First-principles data

| crystal | symmetry | functional | remark | energy of formation [eV/atom] | measured |
|---|---|---|---|---|---|
| ZrRuSi | No. 189 | PW91 | doubtful: it includes the strain energy of another functional's geometry | -0.93 | - |
| Na2Ta2S5O | No. 139 | GGA-PBE | doubtful: it includes the strain energy of another functional's geometry | -1.09 | - |
| CdSnSi2O7 | No. 5 | MACE-MPA-0 (machine-learned potential) | - | -2.34 | - |
| MnFe6 | No. 12 | GGA-PBEsol | - | 0.03 | - |
| Mo3S4Se2 | No. 8 | PET-MAD-S 1.6+D3(BJ) (machine-learned potential) | - | -0.96 | - |
| ZrTe5 | Cmcm | rev-vdW-DF2 | - | -0.48 | - |
| GaAl2InO6 | No. 146 | GGA-PBEsol | - | -2.43 | - |
| barium titanium oxide | No. 221 | LDA | - | -3.51 | BaTiO3 (P4mm): formation enthalpy = -1660 kJ/mol (298 K, Barin's thermochemical tables) |